Simulation summary

Task: estimate the r2SCAN result for AgIn<sub>3</sub> (R-3m, no. 166).
Answer: incompressibility 50 GPa

Task: estimate the r2SCAN result for terbium oxide telluride (Tb<sub>2</sub>O<sub>2</sub>Te) (I4/mmm, no. 139).
Answer: incompressibility 87 GPa

Q: What does r2SCAN give for Ca<sub>2</sub>Pd<sub>3</sub>Ge (R-3m, no. 166)?
A: The incompressibility is 99 GPa.

Task: estimate the r²SCAN+rVV10 result for Ag<sub>2</sub>CdGeSe<sub>3</sub>S (Cm, no. 8).
Answer: incompressibility 53 GPa

Q: What does r2SCAN give for Tb<sub>2</sub>Fe<sub>12</sub>P<sub>7</sub> (Pm, no. 6)?
A: The incompressibility is 124 GPa.

Q: What does r²SCAN+U give for Cu5V2O10 (P21/c)?
A: The incompressibility is 53 GPa.

Task: estimate the r2SCAN result for CaMn<sub>2</sub>Bi<sub>2</sub> (P-3m1, no. 164).
Answer: incompressibility 42 GPa
Experimentally, it has a bulk modulus of 38.6 GPa (trigonal La2O3-type, single crystal, 296 K, single-crystal XRD compression curve).

Q: What does r²SCAN+rVV10 give for Ba<sub>2</sub>W<sub>3</sub>O<sub>10</sub> (C2/m, no. 12)?
A: The incompressibility is 137 GPa.

Q: What does r²SCAN+rVV10 give for P<sub>4</sub>Se<sub>5</sub> (P2<sub>1</sub>, no. 4)?
A: The incompressibility is 12 GPa.

Q: What does r2SCAN give for BCdGaO4 (Ccc2)?
A: The incompressibility is 101 GPa.

Q: What does r2SCAN give for CaYTl (P6<sub>3</sub>/mmc, no. 194)?
A: The incompressibility is 46 GPa.

Task: estimate the r2SCAN result for tuite (tricalcium orthophosphate).
Answer: incompressibility 113 GPa
Measurements on it find a bulk modulus of 100.2 GPa (powder, 300 K, synchrotron XRD in diamond-anvil cell to 40 GPa).